Simulation summary

TaNbZn₄Tl₂ (space group No. 123), (110) biaxial strain, ε_∥ = +1%, ε_⊥ = 0 by GGA-PBEsol -> electronic DOS in a window of about ±0.4 eV centered on the Fermi energy 0.321 states/eV per atom, strain energy per atom 2.615 meV per atom, avg. in-plane stress (+ = tension) 2.797 GPa
VCr₂ (space group No. 11) by r²SCAN -> atomic volume 11.8 Å3/atom
PdIrSi2 (space group P4mm) by MACE-MPA-0 (machine-learned potential) (remark: without LO-TO splitting) -> highest phonon wavenumber at q = 0 (without LO–TO splitting) 335 cm-1
Y3GeC (space group Pm-3m) by PET-OMat-S (machine-learned potential) -> bulk elastic modulus 81 GPa
AlB5N6 (space group P3m1), at 9 GPa by GGA-PBEsol -> calculated electronic band gap 2.91 eV
Fe₃TlCd₂ (space group No. 123) by GGA-PBEsol (remark: doubtful) -> lattice constant c 11.80 angstrom
rock-salt neptunium bismuthide by GGA-PBEsol -> atomic volume 30.8 Å3/atom
LaScPtNiZn4 (space group Amm2) by GGA-PBEsol -> electronic DOS in a window of about ±0.2 eV centered on the Fermi energy 0.491 states/eV per atom
BaSr₂Lu₂O₆ (space group No. 139) by r²SCAN+D3(BJ)-ATM -> hole effective mass (harmonic mean over directions) 1.747 mₑ
TiNbSi₄ (space group No. 12) by r²SCAN -> length of lattice vector a 13.82 angstrom, b-axis length 3.529 angstrom, lattice constant c 7.171 angstrom, density ρ 4.807 g/cm³, mean nearest-neighbor separation 2.491 angstrom, cell angle beta (conventional cell) 90.07 °
NiRu₇ (space group No. 225) by r²SCAN -> E_f 0.16 eV atom⁻¹
Ta2Pt2AlIn (space group P-4m2) by MS1 (remark: doubtful) -> hole effective mass (harmonic mean over directions) 0.243 mₑ
potassium hexafluorobromate (space group No. 166) by GGA-PBEsol -> atomic volume 16.5 Å3/atom
V₅CrFe₄ (space group No. 123) by GGA-PBEsol -> magnetization M 0.23 μB/atom
Zr₂FePd (space group No. 123), ferromagnetic alignment by HSE -> electronic DOS in a window of about ±0.4 eV centered on the Fermi energy 0.609 states/eV per atom, spin polarization near the Fermi level -9.81 %, highest spin moment of any atom 2.303 μB
SbAs3Te6 (space group P21/m) by optPBE-vdW (remark: doubtful: it includes the strain energy of another functional's geometry) -> E_f 0.00 eV atom⁻¹
NbW₂Co₄ (space group No. 107) by r²SCAN -> calculated electronic band gap 0.00 eV
GdCo₂Ge₂ (space group No. 139) by HSE -> electronic DOS in a window of about ±0.4 eV centered on the Fermi energy 0.253 states/eV per atom, highest spin moment of any atom 7.162 μB
FePd₂Co₂Pt₄ (space group No. 8), at the lattice parameters of FeCu₂Co₂Pt₄ by BEEF-vdW -> calculated electronic band gap 0.00 eV
Zn5HgS4Se2 (space group P3m1) by Stillinger-Weber (force field) (remark: without LO-TO splitting) -> highest phonon wavenumber at q = 0 (without LO–TO splitting) 458 cm-1
Pt4Zr4CN (space group C2/m) by GGA-PBEsol (remark: without LO-TO splitting) -> highest phonon wavenumber at q = 0 (without LO–TO splitting) 635 cm-1
V₇Mo₂ (space group No. 12), (100) biaxial strain, ε_∥ = +2.25%, ε_⊥ = 0 by PET-MAD-S 1.6 (machine-learned potential) -> strain energy per atom 16.22 meV per atom, avg. in-plane stress (+ = tension) 8.343 GPa
Co₄AlB (space group No. 97), 120° magnetic spiral by GGA-PBEsol -> magnetization M 0.00 μB/atom
Au₁₂Zn₃Cu (space group No. 229), (001) in-plane biaxial strain of -1.2% by r²SCAN -> calculated electronic band gap 0.00 eV
K₄NaLiB₂P₄ (space group No. 8), P = 3 GPa by HLE17 -> hole effective mass (harmonic mean over directions) 1.426 mₑ, optical transition energy (median) 4.901 eV
Ta₅W₂ (space group No. 12) by r²SCAN -> ⟨d⟩ from the W site to its 8 NNs 2.787 angstrom
diyttrium carbide electride, (10-10) in-plane biaxial strain of +1.5% by SCAN -> electronic DOS in a window of about ±0.2 eV centered on the Fermi energy 0.782 states/eV per atom, ⟨v_F⟩ 2.273 10⁵ m/s
GeSnO₃ (space group No. 160) by HSE -> E_f -1.35 eV atom⁻¹
corundum-type indium(III) oxide by r²SCAN -> atomic volume 12.8 Å3/atom [experimental value: volume 12.61 Å³/atom (diffraction)]
AgNi2VS4 (space group P-42m), +2% biaxial strain in the (001) plane by GGA-PBEsol -> atomic volume 20.2 Å3/atom
SnSb₂Te₄ (space group No. 166), P = 6 GPa by r²SCAN+rVV10 -> relative volume variation -11.13 %
ZrS2, sheet by DFT-LDA -> mean in-plane stiffness (2D Young's modulus) 78.72 N/m